Calculated properties

4H-Si (#194) by PBEsol (remark: without LO-TO splitting) -> top zone-centre optical mode 506 cm-1 [expt.: Si (diamond cubic, Fd-3m): highest zone-centre phonon 520 cm⁻¹ (single crystal, micro-Raman)]
InGa$_{3}$AlP$_{5}$ (#160), +2.25% biaxial strain in the (0001) plane, other dimensions held by r2SCAN (remark: without LO-TO splitting) -> top zone-centre optical mode 442 cm-1